Calculated properties

PET-MAD-S 1.6 (machine-learned potential) run on orthorhombic ordered Cs0.5Na0.5AuF4 (No. 44) finished: average volume per atom = 16.9 Å³ per atom
DFT (r2SCAN) run on hexagonal FeCo5 intermetallic (No. 189) finished: average volume per atom = 10.8 Å³ per atom
DFT (r2SCAN) run on orthorhombic CdBe4S2Se3 (No. 44), -3% uniaxial deformation along [010] finished: average volume per atom = 17.7 Å³ per atom
hybrid DFT (HSE06) run on Ca3Al2As4 (C2/c), +1.2% biaxial strain in the (010) plane finished: average volume per atom = 24.7 Å³ per atom
PBEsol+D3 run on orthorhombic CaO2 (calcium oxide) (No. 63) finished: average volume per atom = 13.5 Å³ per atom
DFT (r2SCAN) run on rhombohedral ordered Sn0.875Si0.125 (No. 160), (11-20) biaxial strain, ε = +1.5% finished: average volume per atom = 34.0 Å³ per atom
PET-OMat-S+D3(BJ) (machine-learned potential) run on Cd3Zn2S4Te (R3m) finished: average volume per atom = 24.6 Å³ per atom
DFT (PBEsol) run on stannite-type Cu2ZnSnS4 finished: average volume per atom = 19.4 Å³ per atom; vs lab value: Cu2ZnSnS4 (I-4): volume = 20.02 Å³/atom (293 K, diffraction)
DFT (r2SCAN) run on Ta3W2Co (P4/mmm) finished: average volume per atom = 16.0 Å³ per atom
rigid-ion Morse (force field) run on orthorhombic Sr2Mg3O5 (strontium magnesium oxide) (No. 71), +1.6% uniaxial deformation along [001] finished: average volume per atom = 13.2 Å³ per atom
r2SCAN+SOC run on trigonal ordered Mg0.125Cd0.875S0.125Se0.875 (No. 156), (0001) biaxial strain, ε = -1% finished: average volume per atom = 27.8 Å³ per atom
DFT (PBEsol) run on tetragonal In2GaAsSb2 (No. 115), at 6 GPa finished: average volume per atom = 27.6 Å³ per atom
N12 run on trigonal NbZr3Ti2N6 (niobium zirconium titanium nitride) (No. 164) finished: average volume per atom = 10.6 Å³ per atom
HSE06+D3(BJ) run on trigonal WTiSe3Te (No. 156), (0001) biaxial strain, ε = -4.5% finished: average volume per atom = 19.2 Å³ per atom
PET-OMAD-S+D3(BJ) (machine-learned potential) run on W3MoS4O4 (Pm) finished: average volume per atom = 13.7 Å³ per atom
SG4 run on Ag2CdPbTe4 (I-42m) finished: average volume per atom = 33.6 Å³ per atom